DFT results

- rhombohedral U₂Ir₃Al (space group #166): r2SCAN bulk modulus B 200 GPa
- Tl3AsO4 (space group P63): r2SCAN+rVV10 bulk modulus B 16 GPa
- tetragonal MgTa₂Ru₃ (space group #123): r2SCAN bulk modulus B 192 GPa
- cubic Gd₃ZnO (space group #221): r2SCAN bulk modulus B 79 GPa
- cubic Sc₃SbO (space group #221): r2SCAN+rVV10 bulk modulus B 112 GPa
- orthorhombic Sr₆Ga₃O (space group #36): r2SCAN bulk modulus B 24 GPa
- orthorhombic LiPd₂Ag₃ (space group #65): r2SCAN bulk modulus B 107 GPa
- orthorhombic Y₃AlSe₆ (space group #36): r2SCAN+rVV10 bulk modulus B 60 GPa
- cubic LiPdAl₂ (space group #225): r2SCAN bulk modulus B 115 GPa
- rhombohedral CuGeSbTe (space group #160): r2SCAN+rVV10 bulk modulus B 59 GPa
- tetragonal Nb₈Ni₂PdSb₄ (space group #121): r2SCAN bulk modulus B 163 GPa
- Nb3Te4 (space group P63/m): r2SCAN+rVV10 bulk modulus B 66 GPa; vs experimental value: bulk modulus 70 GPa (synchrotron powder X-ray diffraction in a diamond anvil cell)
- LaRh3Ga2 (space group P6/mmm): r2SCAN bulk modulus B 153 GPa
- tetragonal Ta₄Fe₄Si₇ (space group #139): r2SCAN+rVV10 bulk modulus B 211 GPa
- tetragonal ScRh₄In₃ (space group #139): LDA bulk modulus B 187 GPa
- cubic ZrTi₂N₄ (space group #227): r2SCAN bulk modulus B 234 GPa